DFT results

monoclinic Cu$_{2}$P$_{2}$Se$_{7}$ (space group C2/m, #12) by PBEsol => mean radius of the first coordination shell around the selenium site 2.309 Å
D019 Mg$_{0.25}$Cd$_{0.75}$ (space group P6$_{3}$/mmc, #194) by PBE => electronic density of states at the Fermi level N(E$_{F}$) 0.319 states/eV per atom
MoSnS$_{4}$, free-standing 2D crystal by WC => DOS within ~0.2 eV of E$_{F}$ 0.390 states/eV per atom
orthorhombic LiLaMgAs$_{2}$ (space group Pmmm, #47), 5 GPa by SevenNet-0 (machine-learned potential) => volume per atom 21 Å³/atom
tetragonal TiCo$_{2}$Al (space group P4/mmm, #123) by EAM (force field) => volume per atom 14 Å³/atom
tetragonal ordered PbS$_{0.5}$Se$_{0.5}$ (space group P4/nmm, #129), uniaxial strain ε = -0.8% along [001] by PBEsol => volume per atom 27 Å³/atom
cubic NbO$_{2}$ (space group Fm$\bar{3}$m, #225), 6 GPa by WC => volume per atom 10 Å³/atom [experiment: NbO2 (I41/a) at ambient pressure: volume = 11.69 Å³/atom (diffraction)]
orthorhombic AuAsF$_{4}$ (space group Cmmm, #65) by PBEsol => average electron effective mass 0.65 m0
tetragonal KLaSn$_{2}$O$_{6}$ (space group P4/mmm, #123) by PBE => E$_{f}$ -2.1 eV atom⁻¹
rhombohedral Sb (space group R$\bar{3}$m, #166), uniaxial strain ε = +1.5% along [11$\bar{2}$0] by r2SCAN (remark: doubtful) => DOS within ~0.2 eV of E$_{F}$ 0.056 states/eV per atom
Li4Au2GePb (space group R3m) by r2SCAN => DOS within ~0.2 eV of E$_{F}$ 0.249 states/eV per atom
Sc3InGa2N6 (space group P3m1), -2.4% biaxial strain in the (0001) plane by r2SCAN => average in-plane stress (tensile positive) -13.34 GPa
HfGe3O8 (space group Cmmm) by r2SCAN => calculated band gap E$_{g}$ 2.6 eV
orthorhombic TaNbW$_{2}$C$_{2}$N$_{2}$ (space group Pmm2, #25) by r2SCAN => calculated band gap E$_{g}$ 0.0 eV
Hf4ZnSn (space group C2/m), -3% biaxial strain in the (001) plane by PET-OMat-S (machine-learned potential) => volume per atom 20 Å³/atom
tetragonal BaPbRu$_{2}$O$_{6}$ (space group I$\bar{4}$2m, #121) by PBEsol => net magnetization 0.3 μB/atom